Computed values

Within r2SCAN, WO2 [#14] (remark: doubtful: it includes the strain energy of another functional's geometry) is found to have a formation energy from the elements of -1.79 eV atom⁻¹. As measured, it has a formation enthalpy of -589.9 kJ/mol.
zinc-blende CdS was studied in GW (G0W0@PBE), where its calculated band gap equals 2.02 eV. As measured, it has a band gap of 2.4 eV (zincblende, 300 K, direct).
HfZr6VN8 [#10] was studied in r2SCAN (remark: doubtful), where its cell volume per atom equals 11.7 Å³ per atom.
Within WC, a sheet of ordered HfTe0.5Se0.5S is found to have a valence band maximum below the vacuum level of 5.55 eV.
Within PBE, ZrMoN2 [#187] is found to have a D(E) averaged from about 0.2 eV below to about 0.2 eV above E_F of 0.255 states/eV per atom and an average Fermi velocity of 2.215 10⁵ m/s.
Within HSE06@PBE, a sheet of CdI2 is found to have a calculated band gap of 3.37 eV.
ordered Ti0.75Hf0.25O2 [#6] was studied in GLLB-SC, where its calculated band gap equals 5.22 eV.
SrAl2HfO6 [#44] was studied in SevenNet-0 (machine-learned potential), where its cell volume per atom equals 10.5 Å³ per atom.
ordered InSe0.25S0.75 [#156] was studied in PBE+D3(BJ), where its lowest zone-centre optic mode frequency (negative when imaginary) equals 20.08 1/cm.
Within mBJ, ScAlO3 [#8] ((100) in-plane biaxial strain of +2%) is found to have a calculated lowest direct bandgap of 5.472 eV.
Within SevenNet-0 (machine-learned potential), VP2O7 [#4] ((100) in-plane biaxial strain of +1.2%) is found to have a cell volume per atom of 13.5 Å³ per atom. Experiment gives unstrained VP2O7 (P21) a volume of 12.38 Å³/atom (diffraction).
grattarolaite (Fe3PO7) [R3m] (-2.25% biaxial strain in the (0001) plane, other dimensions held) was studied in PBE (remark: not the ground state), where its net magnetization equals 1.36 μ_B/atom.
Within LDA, WMoN2Cl2 [P-6m2] is found to have a D(E) averaged from about 0.2 eV below to about 0.2 eV above E_F of 0.705 states/eV per atom.
Within HSE06@PBE, CdZnSeTe [Pmm2] is found to have a calculated lowest direct bandgap of 1.512 eV.
Within LDA, TiMo2Si6 [C222] is found to have a D(E) averaged from about 0.2 eV below to about 0.2 eV above E_F of 0.385 states/eV per atom.
Within mBJ, ordered LiTa0.5Nb0.5O3 [#148] is found to have a conduction-band effective mass of 0.79 mₑ.
Within PBEsol, ordered Sc0.5Al0.5N [#123] is found to have a unit cell dimension a of 3.034 angstrom, a lattice constant c of 4.311 angstrom, a volumetric mass density of 4.183 g/cm³ and a mean distance to the closest neighbouring atom of 2.145 angstrom.
Within AM05, BiGaO2Te [#107] (in the BiInO2Te lattice) is found to have a D(E) averaged from about 0.2 eV below to about 0.2 eV above E_F of 0.245 states/eV per atom.
Within GFN1-xTB (tight binding), cubic AlAs ((001) in-plane biaxial strain of -1%) is found to have a cell volume per atom of 21.5 Å³ per atom. In the lab, unstrained AlAs (F-43m) shows a volume of 22.67 Å³/atom (diffraction).
Within GFN1-xTB (tight binding), TaW3S7Se [#156] is found to have a compression modulus of 62 GPa.
CsRbSnI6 [#216] was studied in PBE (remark: without LO-TO splitting), where its highest Γ-point phonon frequency equals 151 1/cm.
α-LiAlO2 [#166] (+0.5% axial strain in the [0001] direction) was studied in PBEsol, where its cell volume per atom equals 8.1 Å³ per atom. In experiments on unstrained LiAlO2 (P41212), the volume is 10.43 Å³/atom (345 K, diffraction).
A sheet of W2MoS4Se2 (isotropic in-plane strain of +1%) was studied in PBEsol (remark: doubtful), where its electron affinity (EA) equals 4.21 eV.
Within r2SCAN+D4, ordered CdS0.5Se0.5 [#160] is found to have an orientationally averaged effective hole mass (harmonic average) of 0.281 mₑ.